Calculated properties

GGA-PBE gives WO3 (space group Pm-3m) (with the lattice vectors of ReO3) (remark: without LO-TO splitting) a highest zone-center phonon of 613 cm-1. PET-MAD-S 1.6 (machine-learned potential) gives AgCuPdGe (space group F-43m) (remark: without LO-TO splitting) a highest zone-center phonon of 167 cm-1. PET-OMAD-S (machine-learned potential) gives Sn2PbSi (space group R3m) (remark: without LO-TO splitting) a highest zone-center phonon of 305 cm-1. PET-OMat-S (machine-learned potential) gives VW2CN2 (space group P3m1) (remark: without LO-TO splitting) a highest zone-center phonon of 687 cm-1. LDA gives GeSiO4 (space group Cmmm) (+1.5% shear strain between [001] and [010]) (remark: without LO-TO splitting) a highest zone-center phonon of 894 cm-1. GFN1-xTB (tight binding) predicts that 2H-WSe2 (space group P63/mmc) (+1% uniaxial strain along [11-20]) (remark: without LO-TO splitting) has a highest zone-center phonon of 309 cm-1. As measured, unstrained WSe2 (P63/mmc) has a highest zone-centre phonon of 310 cm⁻¹ (resonant Raman scattering). SevenNet-l3i5 (machine-learned potential) gives CuAg2Sn (space group Fm-3m) (remark: without LO-TO splitting) a highest zone-center phonon of 119 cm-1. LDA predicts that GeBiSb3Te7 (space group P3m1) (remark: without LO-TO splitting) has a highest zone-center phonon of 170 cm-1.